1. NbCa2N3 (Cmc21): DFT-PBE volume 16 Å³/atom
2. Ir2YP2 (P3121): DFT-r2SCAN volume 18 Å³/atom
3. Li2CdSnS4 (Pmn21): r2SCAN+rVV10 volume 22 Å³/atom; vs experiment: volume = 22.48 Å³/atom (296 K, diffraction)
4. WTiCl6 (C2): r2SCAN+U volume 26 Å³/atom
5. Pb2Tl3Na3F10 (C2/m): DFT-r2SCAN volume 16 Å³/atom
6. ZnIr4FeTi2 (P4/mmm): DFT-r2SCAN volume 14 Å³/atom
7. FeLiS2 (Cm): DFT-r2SCAN volume 20 Å³/atom
8. wolframite-type TaScO4: DFT-PBE volume 12 Å³/atom
9. NdCrO3 (Pnma): DFT-PBE volume 12 Å³/atom; vs experiment: volume = 11.43 Å³/atom (diffraction)
10. PtBF5 (P4/n): DFT-r2SCAN volume 13 Å³/atom
11. BiBaO2Cl (Cmcm): r2SCANh volume 22 Å³/atom
12. Mg3Tm (P63/mmc), spin-unpolarized: DFT-r2SCAN volume 24 Å³/atom
13. Os2Cr2V (I4/mmm): DFT-PBE volume 13 Å³/atom
14. GaPd3 (I4/mcm): DFT-PBE volume 15 Å³/atom
15. K7AsTe2 (P63/mmc): DFT-PBE volume 44 Å³/atom
16. NiTm3Ge4 (Cc): DFT-PBE volume 21 Å³/atom
17. ZnHg3Te2Cl4 (P63mc): r2SCAN+rVV10 volume 32 Å³/atom
18. CaMn2N2 (P-4m2): DFT-r2SCAN volume 14 Å³/atom
19. GaCr5 (C2/m): HSE06+D3 volume 13 Å³/atom
20. Ir2BeSi (Fm-3m): DFT-r2SCAN volume 12 Å³/atom
21. AgNa2F4 (P21/c): DFT-r2SCAN volume 15 Å³/atom
22. Zn2Hg2CsSb3 (P63/mmc): r2SCAN+rVV10 volume 31 Å³/atom
23. MnNaF5 (Immm): r2SCAN+U volume 14 Å³/atom
24. FeTiSi (P-62m), spin-unpolarized: DFT-r2SCAN volume 13 Å³/atom; vs experiment: FeTiSi (Ima2): volume = 13.23 Å³/atom (diffraction)
25. Yb2TlF6 (I-42m): DFT-r2SCAN volume 19 Å³/atom
26. chalcopyrite AgGaS2 (I-42d): DFT-PBE volume 22 Å³/atom; vs experiment: volume = 21.15 Å³/atom (diffraction)
27. TiFeCoAl (F-43m): DFT-PBEsol volume 12 Å³/atom
28. Be4BaF10 (I-4): r2SCAN+rVV10 volume 15 Å³/atom
29. (BrCl)(ICl) (Aem2): r2SCAN+D3 volume 32 Å³/atom
30. Fe4ZrYSi4 (P4/mmm): DFT-r2SCAN volume 15 Å³/atom
31. Ag3Mo3F22 (P4/m): r2SCAN+U volume 17 Å³/atom
32. ThIrAs (Pnma), no spin: DFT-PBE volume 21 Å³/atom